First-principles data

We ran r²SCAN on TaPtAl (P63/mmc) and found that its D_calc is 14.15 g/cm³, its energy above the lowest-energy combination of other phases is 110 meV atom⁻¹, its cohesive energy (E_coh) is 6.44 eV atom⁻¹ and its electronic density of states at the Fermi level N(E_F) is 0.60 per eV per atom. We ran r2SCAN+U+rVV10 on monoclinic cupric oxide (C2/c) and found that its modulus of rigidity (G) is 35 GPa and its elastic modulus (E) is 97 GPa. When it is measured, the shear modulus is 47 GPa (polycrystal, measured elastic data extrapolated to full density) and the Young's modulus is 125 GPa (polycrystal, measured elastic data extrapolated to full density). When Mn16O48BrCl15 (Pm) is calculated with HSE06+D3, the D_calc is 2.64 g/cm³. When Li2Mg2W2O9 (P3c1) is calculated with r²SCAN, the volume per atom is 10 Å3/atom. We ran r2SCAN+rVV10 on Ca4MgTeSe4 (I4/m) and found that its modulus of rigidity (G) is 35 GPa and its elastic modulus (E) is 86 GPa. When the neutral V_S defect in LiSrCdAsS (P-3m1) is calculated with r2SCAN+rVV10, the total magnetic moment change ΔM upon vacancy formation is 0.00 μB. When the (221) face of Ni4Ga2AlSi4P (P-42m) (non-spin-polarized) is calculated with r²SCAN, the surface energy γ is 1.3 J m-2. We ran r2SCAN+rVV10 on BaSb2(PO4)4 (R-3) and found that its D_calc is 4.35 g/cm³, its energy above the lowest-energy combination of other phases is 56 meV atom⁻¹ and its cohesive energy (E_coh) is 5.18 eV atom⁻¹. We ran r²SCAN on Zr6Sn2C5 (P-3m1) and found that its modulus of rigidity (G) is 115 GPa and its elastic modulus (E) is 281 GPa. We ran r²SCAN on the (120) face of silver aluminum sulfide (AgAlS2) (Pna21) and found that its adsorption energy of intact H2 (r²SCAN) is -0.08 eV. When the (-111) face of Na2Mo3Te4 (P-1) is calculated with r2SCAN+rVV10, the surface energy γ is 0.4 J m-2. When Sc3Hf3Hg2PbB8N (P31m) is calculated with r²SCAN, the heat of formation is -0.9 eV atom⁻¹. When CoCuGa2 (Fm-3m) is calculated with r²SCAN, the D_calc is 8.80 g/cm³, the energy above the lowest-energy combination of other phases is 134 meV atom⁻¹, the cohesive energy (E_coh) is 3.60 eV atom⁻¹ and the electronic density of states at the Fermi level N(E_F) is 0.45 per eV per atom. We ran r²SCAN on the (11-1) surface of Zr5Al13Ge2 (C2/m) and found that its surface energy γ is 1.7 J m-2. When the (10-1) face of Mg3Hf5O13 (P-1) is calculated with r²SCAN, the adsorption energy of intact CH4 (r²SCAN) is -0.26 eV. When thallium molybdate (Tl2MoO4) (C2) is calculated with HSE06, the calculated bandgap is 4.1 eV.